| compound | space group | expt. | functional | result |
|---|---|---|---|---|
| Cs2MgSn3Se8 | P212121 | band gap = 1.92 eV (orthorhombic) | vdW-DF-cx | computed min. direct gap 1.08 eV |
| Sr2Si5N8 | Pmn21 | - | DFT-r2SCAN | atomization energy per atom 5.73 eV/atom |
| AuI | P42/ncm | a = 4.35, c = 13.73 Å (diffraction) | revPBE+D3 | length of lattice vector a 4.232 Å; c-axis length 13.593 Å |
| beta-Ga2O3 | - | formation enthalpy = -1091 kJ/mol, or -2.261 eV/atom | HSE06+D3 | formation energy per atom -2.02 eV/atom |